First-principles data

Formula; Symmetry; Case; measured; Theory; Remark; Result
2H-AlAuO2; P6_3/mmc, #194; biaxial ε∥ = +0.5%, (0001) plane; -; SevenNet-0 (machine-learned potential); -; "energy relative to the unstrained cell 0.503 meV/atom; mean in-plane stress, positive in tension 1.390 GPa"
SnAl; P-6m2, #187; under uniaxial strain of -1.5% in the [0001] direction; -; r²SCAN; -; "density of states within about 0.2 eV of the Fermi level 0.330 states/eV per atom; uniaxial stress, positive in tension -1.696 GPa"
wurtzite AlN; P63mc; -0.75% biaxial strain in the (0001) plane; unstrained AlN (P63mc): volume = 10.43 Å³/atom (diffraction); PBEsol; -; volume 10.4 Å³ per atom
Zn2SSe; P-4m2; +1% biaxial strain in the (001) plane; -; Stillinger-Weber (force field); without LO-TO splitting; top optical phonon 436 cm⁻¹
Si2CO6; C2, #5; under uniaxial strain of -1% in the [010] direction; -; HSE06@PBE; -; computed smallest direct gap 8.282 eV
TiSnPb2O6; Amm2, #38; (001) plane strained biaxially by +1%, remaining dimensions unchanged; -; PET-OMAD-S (machine-learned potential); -; "energy relative to the unstrained cell 2.646 meV/atom; mean in-plane stress, positive in tension 3.152 GPa"
In6PAs5; P3m1, #156; -; -; PET-OMAD-S (machine-learned potential); without LO-TO splitting; top optical phonon 310 cm⁻¹
Ir4InLiO8; F-43m, #216; -; -; LDA; doubtful: it includes the strain energy of another functional's geometry; energy of formation -1.04 eV per atom
YCaAsS; P4/mmm, #123; -; -; PBEsol; -; energy of formation -1.86 eV per atom
ordered Ge0.4Si0.6; R-3m, #166; biaxial ε∥ = +1.5%, (11-20) plane; -; GFN1-xTB (tight binding); -; "energy relative to the unstrained cell 4.864 meV/atom; mean in-plane stress, positive in tension 2.238 GPa"
Zr2TiN3; P-3m1, #164; at the lattice parameters of HfZr2N3; -; PBEsol; -; density of states within about 0.2 eV of the Fermi level 0.389 states/eV per atom
ordered CdS0.5Se0.25Te0.25; Cm, #8; biaxial ε∥ = -1%, (001) plane; -; PBEsol; -; mean electron mass 0.07 electron masses
Al2YP; P6_222, #180; -; -; PBE; -; density of states within about 0.4 eV of the Fermi level 0.536 states/eV per atom
GeBiSb3Te7; P3m1, #156; biaxial ε∥ = +1.5%, (0001) plane; -; rev-vdW-DF2; -; volume 32.5 Å³ per atom
tetragonal Pb2CsCl5; -; at the lattice parameters of CsPb2Br5; -; PBEsol+D3; -; hole mass (harmonic mean over directions) 2.401 m_e
Mo2WC3; P-6m2, #187; under 6 GPa pressure; -; r²SCAN; -; density of states within about 0.2 eV of the Fermi level 0.177 states/eV per atom